First-principles data

orthorhombic CuFe2S3 was studied in r²SCAN+rVV10, where its B_0 equals 73 GPa. As measured, CuFe2S3 (Pnma) has a bulk modulus of 55.3 GPa (cubanite, single crystal, isothermal, pressure derivative assumed 4, static compression). η-Ni2OTi4 was studied in GGA-PBEsol, where its atomic volume equals 12.5 Å3/atom. When it is measured, the volume is 12.98 Å³/atom (diffraction). rutile-type IrO2 was studied in rev-vdW-DF2, where its net spin moment equals 0.00 μB/atom. Within BLYP, O13V6 (space group C2/m, #12) is found to have an E_form of -2.49 eV atom⁻¹. In experiments on it, the formation enthalpy is -4420 kJ/mol (298 K). B2 LaMg (space group Pm-3m) was studied in PET-OMATPES (a learned potential that was trained on r²SCAN), at its own relaxed structure and not DFT's, where its atomic volume equals 31.4 Å3/atom. Measurements on it find a volume of 31.17 Å³/atom (diffraction). Within HSE06 with spin-orbit coupling, Ba3Se9Ta2 (space group P2_1/c, #14) (on the r2SCAN+rVV10 structure) is found to have a calculated lowest direct bandgap of 1.89 eV. Measurements on it find a band gap of 1.6 eV (monoclinic Ba3TM2Se9 type, powder, 298 K, UV-vis diffuse reflectance). MoI2 (space group Cmce) was studied in r²SCAN+D3, where its Mo spin moment equals 0.00 μB. stannite CdCu2Se4Sn was studied in GGA-PBE, where its atomic volume equals 25.4 Å3/atom. As measured, CdCu2Se4Sn (I-42m) has a volume of 24.26 Å³/atom (diffraction).